Calculated properties

formula & symmetry & case & expt. & functional & remark & result \\
\hline
NaC12 & - & sheet & - & PBE & - & work function 3.52 eV \\
SnMgGe2O4 & I4mm, #107 & at a pressure of 1.5 GPa & - & rev-vdW-DF2 & - & computed band gap 0.90 eV \\
Cd2PI & P3m1, #156 & - & - & PBEsol & doubtful: the gap is so narrow that the bands may be crossed or inverted & computed band gap 0.05 eV \\
SrSO3 & P21/m, #11 & - & - & PBEsol & - & static dielectric constant 9.3 \\
SnPb3S4 & P4/mmm, #123 & - & - & SevenNet-0 (machine-learned potential) & - & shear modulus (Hill average) 22.16 GPa; Young's modulus (Hill average) 57.92 GPa; elastic constant C11 78.59 GPa; elastic constant C12 52.34 GPa; elastic constant C13 19.27 GPa; elastic constant C33 110.5 GPa \\
ordered Cs1.5K0.5AgBi & Pm, #6 & - & - & mBJ & doubtful & hole mass (harmonic mean over directions) 2.460 m_e \\
ilmenite TiCdO3 & - & - & static permittivity 20 (powder, along c, infrared reflectance) & PBEsol & - & static dielectric constant 21.6 \\
Pb3Si5 & Pmm2 & +1% uniaxial strain along [100], other dimensions held & - & PBE & - & density of states within about 0.2 eV of the Fermi level 0.211 states/eV per atom \\
NiAs-type MnSe & - & +0.5% uniaxial deformation along [1-100] & - & PET-OMat-S (machine-learned potential) & without LO-TO splitting & highest zone-center phonon frequency 186 cm⁻¹ \\
ordered In0.125Al0.875N & P4/mmm, #123 & - & - & PBEsol & - & lattice constant a 2.941 Å; lattice constant c 16.57 Å; density 4.817 g/cm³; mean distance to the nearest neighbour 1.997 Å \\
A15 GaNb3 & - & +1.5% uniaxial deformation along [001] & - & PBE & - & density of states within about 0.2 eV of the Fermi level 1.524 states/eV per atom; energy relative to the unstrained cell 1.621 meV/atom; uniaxial stress, positive in tension 2.320 GPa \\
MoLaMnTlO6 & F-43m, #216 & - & - & PET-OMat-S (machine-learned potential) & without LO-TO splitting & highest zone-center phonon frequency 744 cm⁻¹ \\
ordered SnS0.25Se0.75 & P4/mmm, #123 & - & - & SevenNet-l3i5 (machine-learned potential) & - & formation energy -0.42 eV per atom \\
SnZr3Ba4O12 & P4/mmm, #123 & biaxial ε∥ = +2%, (001) plane & - & rigid-ion Morse (force field) & without LO-TO splitting & highest zone-center phonon frequency 854 cm⁻¹ \\
NbInBa2O6 & P4/mmm, #123 & - & - & SevenNet-l3i5 (machine-learned potential) & - & formation energy -2.50 eV per atom \\
Al2In5P2As5 & R3m, #160 & - & - & r2SCAN & - & volume 26.0 Å³ per atom \\
2H-SiC & P63mc & - & volume 10.34 Å³/atom (diffraction) & PBE+D3 & - & volume 10.4 Å³ per atom \\
WZ InP & - & - & InP (P63mc): band gap 1.42 eV (nanostructure, 300 K, photoluminescence) & PBEsol & - & computed smallest direct gap 0.411 eV \\
Cd7SSe2Te4 & Cm, #8 & biaxial ε∥ = +1.6%, (001) plane & - & PBE & - & lattice constant a 32.90 Å; lattice constant b 4.601 Å; lattice constant c 6.237 Å; density 5.334 g/cm³; mean distance to the nearest neighbour 2.716 Å; shortest distance from S to its first shell of neighbours 2.585 Å \\
ordered Si0.5Ge0.5 & P63mc, #186 & constrained to the SiSn lattice & - & MACE-MPA-0 (machine-learned potential) & - & shear modulus (Hill average) 28.28 GPa; Young's modulus (Hill average) 62.23 GPa; elastic constant C11 61.42 GPa; elastic constant C12 7.71 GPa; elastic constant C13 4.41 GPa; elastic constant C33 78.55 GPa \\
SbGaAl6N8 & Pm & - & - & PET-OMAD-S (machine-learned potential) & - & formation energy -1.00 eV per atom \\
ordered PbHf0.5Ti0.5O3 & Fm-3m, #225 & - & - & LDA & doubtful: it includes the strain energy of another functional's geometry & formation energy -2.80 eV per atom \\
YH2 & Fm-3m, #225 & constrained to the LaH2 lattice & - & r2SCAN & - & density of states within about 0.2 eV of the Fermi level 0.267 states/eV per atom; mean Fermi velocity 5.902 10⁵ m/s \\
TiSiO4 & F-43m, #216 & - & - & GW (G0W0 from PBEsol) & - & computed band gap 7.08 eV \\
Ga3La & Pm-3m, #221 & - & - & PBEsol & - & volume 21.2 Å³ per atom \\
Fe4HfSc & F-43m, #216 & biaxial ε∥ = +3%, (110) plane & - & PBEsol & - & net magnetic moment 0.99 μB per atom \\
Mg2SnGeO4 & Cm & -2% uniaxial strain along [100] & - & LDA & doubtful & hole mass (harmonic mean over directions) 0.651 m_e \\
wurtzite InAs & P63mc, #186 & - & - & PBE+D3 & - & lowest optical phonon at the zone centre (negative if imaginary) 37.02 cm⁻¹ \\
Co2RuAl & Fm-3m & - & - & PET-OMat-S (machine-learned potential) & - & bulk modulus 186 GPa \\
K2Cu2Cl3Br3 & Cm & - & - & PBE & doubtful: it includes the strain energy of another functional's geometry & formation energy -1.00 eV per atom \\
ZrSiC2 & P3m1, #156 & - & - & PBE & - & elastic constant C33 347.9 GPa; elastic constant C44 4.36 GPa; Poisson's ratio (Hill average) 0.397 \\
ordered In0.5Ga0.5P0.5As0.5 & P-4m2, #115 & - & - & PET-OMat-S (machine-learned potential) & without LO-TO splitting & highest zone-center phonon frequency 328 cm⁻¹ \\